monoclinic TlCr3O8 (space group C2/m) by r²SCAN → mean atomic volume 15.2 Å^3/atom
rhombohedral SrLaNi2O6 (space group R32) by r²SCAN → mean atomic volume 11.0 Å^3/atom
KTiCl3 (space group C2/c) by r²SCAN+U+rVV10 → mean atomic volume 25.4 Å^3/atom
cubic LiFeAlSi (space group F-43m), spin polarization neglected by r²SCAN → mean atomic volume 11.4 Å^3/atom
orthorhombic GdNiSn (space group Pnma) by r²SCAN → mean atomic volume 20.6 Å^3/atom [observed: volume = 20.76 Å³/atom (diffraction)]
orthorhombic BaAgO2 (space group Cmcm) by r²SCAN → mean atomic volume 18.1 Å^3/atom
ellisite (Tl3AsS3) (space group R3m) by PBE → mean atomic volume 29.2 Å^3/atom [observed: volume = 26.41 Å³/atom (diffraction)]
Tl5In3Se8 (space group P-42m) by r²SCAN+rVV10 → mean atomic volume 28.0 Å^3/atom